Calculated properties

With MACE-MPA-0 (machine-learned potential), we obtain for ScIn2Cu3O6 [C2/m] a V/N of 14 Å3/atom. With r2SCAN meta-GGA, we obtain for ZnMgTe2 [P4/mmm] a V/N of 25 Å3/atom. With MACE-MPA-0 (machine-learned potential), we obtain for BiBa4Sb [Cmcm] a V/N of 45 Å3/atom. Calculations on Mn2YSbO6 [R3] with PBE+U yield an a of 5.502 Å and a unit-cell parameter c of 14.67 Å. Calculations on TiSnSr2O6 [P4/mmm] (relaxed from P4/mmm) with B3LYP yield a calculated VBM–CBM gap of 3.6 eV. Calculations on ScAl3O6 [P-3m1] (-1% biaxial strain in the (0001) plane) with DFT (PBEsol) yield a static dielectric constant of 14. Calculations on SiO2 [P213] with DFT-LDA yield a calculated direct band gap of 5.416 eV. As measured, SiO2 (P42/mnm) has an optical gap of 8.75 eV (single crystal, 290 K, optical absorption threshold). Calculations on PbFe2ZrO6 [R3] (+1% uniaxial strain along [0001]) with DFT (PBE) yield a net magnetization of 0.0 μB per atom. With WC, we obtain for AlInCo4Ru2 [R-3m] (at the lattice parameters of Fe2Co4InAl) a net magnetization of 1.0 μB per atom. With DFT (PBE), we obtain for B2 PdTi a DOS near EF (about ±0.2 eV) of 1.611 states/eV per atom and a mean magnitude of the group velocity on the Fermi surface of 3.429 10⁵ m/s. With HSE06@PBE, we obtain for ZnHgPb6S8 [P2/m] (at the lattice parameters of Pb6HgZnSe8) a calculated VBM–CBM gap of 1.5 eV. Calculations on a two-dimensional (2D) nanosheet of RuIrCl6 (+1% uniaxial strain along the shortest lattice vector) with DFT (PBEsol) yield a mean nearest-neighbor separation of 2.335 Å, a thickness excluding van der Waals radii of 2.606 Å, a minimum distance from Ir to its nearest neighbors of 2.333 Å, a largest Ir–ligand distance in the first coordination shell of 2.335 Å and an in-plane strain perpendicular to the loading direction of -0.446 %. Calculations on Pd2GeSi [P21/m] with SCAN yield a DOS near EF (about ±0.2 eV) of 0.239 states/eV per atom. With DFT (PBEsol), we obtain for NaHZnSiO4 [P212121] ((100) biaxial strain, ε = +0.75%) a V/N of 12 Å3/atom. Calculations on Al6NiCu2Ru3 [Cmmm] with LAK yield a DOS near EF (about ±0.4 eV) of 0.248 states/eV per atom. Calculations on In2PAs [Pmn21] ([100] axis strained uniaxially by +1%) with GFN1-xTB (tight binding) yield a strain-induced change in total energy of 0.458 meV atom⁻¹ and a uniaxial stress (tension positive) of 0.537 GPa. With SevenNet-l3i5 (machine-learned potential), we obtain for SnGe [F-43m] a heat of formation of 0.0 eV per atom. Calculations on InZn3 [I4/mmm] with DFT (PBE) yield a V/N of 18 Å3/atom. Calculations on SiSn [Cm] ((100) biaxial strain, ε = +2%) with optB88-vdW yield a DOS near EF (about ±0.2 eV) of 0.046 states/eV per atom. With HSE06 hybrid DFT, we obtain for LiCs2SbBr6 [Amm2] ([001], [100] shear strain component = +2.25%) a calculated direct band gap of 0.940 eV. Calculations on ZnPtSc2 [Fm-3m] with DFT (PBE) yield a lowest zone-center optical phonon frequency (negative if imaginary) of 68.20 cm^-1. With DFT (PBE), we obtain for Ni5Lu [P6/mmm] ([1-100] axis strained uniaxially by -1%) an a of 4.808 Å, a unit-cell parameter c of 3.965 Å, a mass density of 9.734 g/cc, a mean nearest-neighbor separation of 2.469 Å, a minimum distance from Lu to its nearest neighbors of 2.770 Å and a largest Lu–ligand distance in the first coordination shell of 3.135 Å. Experimentally, unstrained Ni5Lu (P6/mmm) has a = 4.834, c = 3.969 Å (diffraction). With PBE+D3(BJ), we obtain for Sn3VS6Se2 [P2/m] (+1.6% biaxial strain parallel to (001), zero out-of-plane strain) a net magnetization of 0.1 μB per atom. With r2SCAN meta-GGA, we obtain for PtSnVSe6 [P3m1] (+2% biaxial strain parallel to (0001), zero out-of-plane strain) a DOS near EF (about ±0.2 eV) of 0.379 states/eV per atom, an electron spin polarization in an energy window around EF of 75.97 % and a maximum site-projected spin moment of 1.749 Bohr magnetons. With DFT (PBEsol), we obtain for AlRhLi2 [F-43m] a DOS near EF (about ±0.2 eV) of 0.328 states/eV per atom and a mean magnitude of the group velocity on the Fermi surface of 7.895 10⁵ m/s. Calculations on HfNb3S8 [P2/m] with PBE+D3(BJ) yield a mass density of 5.211 g/cc and a mean nearest-neighbor separation of 2.476 Å. Calculations on NiAs-type CrTe [P63/mmc] ((0001) biaxial strain, ε = -3%) with WC yield a DOS near EF (about ±0.2 eV) of 0.740 states/eV per atom, a mean magnitude of the group velocity on the Fermi surface of 3.582 10⁵ m/s, an electron spin polarization in an energy window around EF of 23.61 % and a maximum site-projected spin moment of 3.075 Bohr magnetons. In the lab, unstrained CrTe (NiAs type, P63/mmc) shows an ordered moment of 2.45 μB (for Cr). With SCAN, we obtain for CrSi [F-43m] a maximum site-projected spin moment of 2.571 Bohr magnetons. Calculations on GaIn3Se4 [P3m1] ((11-20) biaxial strain, ε = +1%) with HSE06@PBE yield a calculated direct band gap of 0.961 eV. With Stillinger-Weber (force field), we obtain for HgCdSe2 [P63mc] a V/N of 28 Å3/atom. With DFT (PBEsol), we obtain for HfSi5C5Sn [P3m1] (remark: doubtful) a DOS near EF (about ±0.4 eV) of 0.204 states/eV per atom. With r2SCAN meta-GGA, we obtain for Ir2TiHfSi4 [Pm] ([010] axis strained uniaxially by -1%) an a of 4.694 Å, a unit-cell parameter b of 3.840 Å, a unit-cell parameter c of 6.504 Å, a mass density of 10.24 g/cc, a mean nearest-neighbor separation of 2.415 Å and a minimum distance from Hf to its nearest neighbors of 2.462 Å.